- Sb4S3Te3, tin substituting for antimony (next to 1 S) in a sheet, substituted fraction x = 1/8: DFT-PBE calculated largest gap near E_F 0.542 eV, calculated gap between the highest occupied and lowest unoccupied levels 0.000 eV
- (010)-oriented MgZnO2 surface (Cm, No. 8), 5.0 Å thick film: HSE06@PBE calculated E_gap 3.79 eV; vs measured: Mg0.5Zn0.5O (alloy): band gap 4.5 eV (film)
- (11-20)-oriented Pb3CdTe4 surface (R-3m, No. 166), 11.2 Å thick film: DFT (r2SCAN) (remark: doubtful: it includes the strain energy of another functional's geometry) surface energy γ 0.32 J m⁻²
- Sn2GeSiO8 (I-4), neutral Si-on-Sn antisite (4-fold site), 24-atom cell, from the pure elements: DFT (LDA) (remark: doubtful: it includes the strain energy of another functional's geometry) energy of formation -1.18 eV
- (010)-oriented Al3AsSb2 surface (Imm2, No. 44), 19.1 Å thick film: PBE+D3 electron affinity 4.17 eV
- ScF3 (Pm-3m, No. 221): DFT-PBE orientationally averaged electronic relative permittivity ε_r,∞ 2.223, directionally averaged long-wavelength refractive index 1.491, birefringence (n_e − n_o) 0.000; vs measured: refractive index 1.4 (single crystal, refractometry at 589 nm)
- ZrTiTe4 (P2/m, No. 10), two-dimensional structure, 2-layer slab: PBE+D3(BJ) mean nearest-neighbour (NN) spacing 2.792 Å, thickness between the outermost atoms 10.15 Å, avg. interlayer spacing 6.504 Å
- Al2Cu (P-3m1, No. 164), neutral copper vacancy, Cu-rich limit, 27-atom supercell: MACE-MPA-0 (machine-learned potential) energy of formation 0.68 eV